First-principles data

With DFT-r2SCAN, we obtain for Cu2Ru3Si5 (space group R-3m, rhombohedral) a formation energy of -0.13 eV atom⁻¹. Calculations on AgPd3Sc2 (space group P4mm, tetragonal) (+2% isotropic strain within the (001) plane) with r2SCAN+rVV10 yield an average DOS within approximately ±0.2 eV of the Fermi level of 0.561 states/eV per atom. With DFT-PBEsol, we obtain for Pd9Mn7 (space group I4/mmm, tetragonal) (-1.2% isotropic strain within the (110) plane) (remark: not the ground state) an out-of-plane strain ε⊥ for the (110) orientation of 1.353 %. With HISS, we obtain for Cu7Nb (space group Fm-3m, cubic) (keeping the CrCu7 lattice) an average DOS within approximately ±0.2 eV of the Fermi level of 0.760 states/eV per atom. Calculations on orthorhombic Bi2Se3 (space group Pnma) (+1.5% biaxial strain in the (001) plane, other dimensions held) with evGW0@r2SCAN (remark: doubtful: the step to a band edge, which was taken from another method's bands, may not hold here) yield a theoretical VBM–CBM gap of 1.45 eV. Measurements on unstrained Bi2Se3 (rhombohedral alpha, R-3m) find a band gap of 0.35 eV. With PET-OMat-S (machine-learned potential), we obtain for Cu6ScLaCa (space group P6/mmm, hexagonal) (remark: without LO-TO splitting) an ω_max(Γ) of 245 cm⁻¹. Calculations on Cr3Ge (space group P63/mmc) with DFT-r2SCAN yield a D_calc of 7.875 g/cm^3, an average nearest-neighbor distance of 2.459 angstrom, a lattice parameter along the a axis of 5.138 angstrom, a cell parameter along the c axis of 4.217 angstrom and an average distance from the Cr site to its 12 nearest neighbors of 2.566 angstrom. When Cr3Ge (cubic, Pm-3n) is measured, the density is 7.28 g/cm³. With DFT-PBEsol, we obtain for NiPdRu2SiGe3 (space group Pm, monoclinic) (remark: doubtful: a label or description may not fit the structure that was computed) a total-energy difference E − E(ordered Cm) of -0.246 meV per atom.